DFT results

Formula & Space group & Case & lab value & Method & Remark & Result \\
\hline
hexagonal Ba$_{2}$Zn$_{2}$SiAl & P$\bar{6}$m2, No. 187 & - & - & DFT (PBEsol) & without LO-TO splitting & maximum zone-center phonon frequency (no LO-TO splitting) 262 cm⁻¹ \\
tetragonal CdSiP$_{2}$ (cadmium silicon phosphide) & I$\bar{4}$2d, No. 122 & - & band gap 2.2 eV & DD-RSH-CAM & - & calculated band gap 2.0 eV \\
trigonal RuPbTeO$_{6}$ & P312, No. 149 & -1% (0001) biaxial strain & - & HISS & - & magnetic moment 0.2 μB/atom \\
monoclinic ZnAg$_{2}$GeS$_{4}$ & Pc, No. 7 & - & - & DFT (PBEsol) & - & lowest zone-centre optic mode frequency (negative when imaginary) 36.78 cm⁻¹ \\
rhombohedral Ca$_{3}$BaSi$_{8}$ & R32, No. 155 & - & - & DFT (PBEsol) & - & G$_{VRH}$ 25.97 GPa; E$_{VRH}$ 68.65 GPa; highest zone-center phonon frequency of the computed cell 447.2 cm⁻¹; ΔE$_{mix}$ vs. P4332 BaSi$_{2}$ and P4332 CaSi$_{2}$ 6.966 meV per atom; Poisson's ratio ν$_{H}$ in the Hill approximation 0.322; v$_{L}$ (polycrystal) 5.703 km/s \\
scheelite-type CaMoO4 & I41/a & -1% uniaxial strain along [001] & unstrained CaMoO4 (tetragonal scheelite, I41/a): band gap 4.5 eV (single crystal, optical absorption) & hybrid DFT (HSE06) & - & calculated lowest direct band-gap energy E$_{dir}$ 4.878 eV \\
trigonal Ga$_{2}$NAs & P3m1, No. 156 & +1.5% (11$\bar{2}$0) biaxial strain & - & DFT (PBEsol) & - & strain energy 3.584 meV per atom; average in-plane stress (tensile positive) 2.477 GPa \\
orthorhombic Pt$_{3}$NiTa$_{6}$ & Amm2, No. 38 & +1.5% (100) biaxial strain & - & DFT (PBEsol) & - & average volume per atom 17 Å^3/atom \\
tetragonal AlTlBeSe$_{4}$ & I$\bar{4}$, No. 82 & - & - & mBJ & - & electron effective mass 0.22 m0 \\
monoclinic Be$_{2}$Si$_{2}$N$_{3}$Sb & C2, No. 5 & - & - & DFT (PBEsol) & - & average volume per atom 14 Å^3/atom \\
double perovskite barium zinc tungstate & - & - & volume 13.37 Å³/atom (diffraction) & hybrid DFT (HSE06) & - & average volume per atom 13 Å^3/atom \\
IrAgCuAl & F-43m & on the lattice of IrPdCuAl & - & SOGGA11 & - & lowest zone-centre optic mode frequency (negative when imaginary) 137.9 cm⁻¹ \\